Computed values

Formula  Space group  Case  Theory  Remark  Result  measured
TeO3  No. 167  -  DFT (r2SCAN)  -  cell volume per atom 11 Å³ per atom  volume 11.27 Å³/atom (diffraction)
Ba3La4O9 (barium lanthanum oxide)  No. 146  (02-21) slab  band alignment (HSE06, as a correction to r2SCAN)  a learned potential puts a cut that couldn't be used 0.19 J/m² lower  HSE06 conduction band offset relative to cubic SiC 4.74 eV; HSE06 hole injection barrier from cubic SiC -2.56 eV; lower of the HSE06 electron and hole injection barriers from cubic SiC at the lowest-energy surface -2.56 eV  -
B4 ZnO  -  -  r2SCAN+rVV10  -  ρ_calc 5.75 g/cc; energy above the lowest-energy combination of other phases -951 meV/atom; E_coh 3.91 eV/atom  density 5.66 g/cm³ (hexagonal), cohesive energy 174 kcal/mol (four-coordinate structure)
Sc4SbTe4  C2/m  -  DFT (r2SCAN)  -  elastic shear modulus 33 GPa; modulus of elasticity 81 GPa  -